DFT results

Pt3Al [I4/mcm] | DFT (PBEsol) | formation energy -0.72 eV per atom; vs lab value: Pt3Al (P4/mbm): formation enthalpy = -280 kJ/mol (quoted from the de Boer 1988 and Pretorius 1991 compilations)
Co2Pt2PdNi [C2/m], +1% biaxial strain in the (001) plane | BLYP | magnetic moment 0.92 μB per atom
NbRu3O8 [Cmmm], +1% biaxial strain in the (100) plane | DFT (PBE) | density of states within about 0.4 eV of the Fermi level 0.553 states/eV per atom | energy relative to the unstrained cell 3.411 meV/atom | mean in-plane stress, positive in tension 4.850 GPa
SnSi<sub>5</sub>C<sub>6</sub> [C2, monoclinic], at a pressure of 20 GPa | GFN1-xTB (tight binding) (remark: doubtful) | electron effective mass 0.41 electron masses
Mg<sub>2</sub>PBr [P3m1, trigonal] | DFT (PBE) | lowest optical phonon at the zone centre (negative if imaginary) 66.50 cm⁻¹
Mo4Se3Te5 [P3m1], +2.25% shear strain between [1-100] and [0001] | rev-vdW-DF2 | mean distance to the nearest neighbour 2.640 Å | shortest distance from Se to its first shell of neighbours 2.560 Å | longest distance from Se to its first shell of neighbours 2.563 Å
CrB-type NiHf | DFT (r2SCAN) | computed band gap 0.00 eV
ordered Cd<sub>0.5</sub>Zn<sub>0.5</sub>Se<sub>0.25</sub>S<sub>0.25</sub>Te<sub>0.5</sub> [P3m1, trigonal] | optB88-vdW+U | hole mass (harmonic mean over directions) 0.203 m_e
La2Co12As7 [P-6] | DFT (PBE) | magnetic moment 0.32 μB per atom
W<sub>2</sub>GaCuO<sub>8</sub> [P2, monoclinic], shear strain of +1.5% between the [001] and [010] directions | LDA+U | computed band gap 0.95 eV
AgLiGeO<sub>3</sub> [Pmm2, orthorhombic] | MACE-MPA-0 (machine-learned potential) | volume 13.8 Å³ per atom
ordered In<sub>0.5</sub>Ga<sub>0.5</sub>P<sub>0.5</sub>Sb<sub>0.5</sub> [P3m1, trigonal], under biaxial strain of -1.2% in the (0001) plane | DFT (PBE) (remark: without LO-TO splitting) | highest zone-center phonon 315 cm⁻¹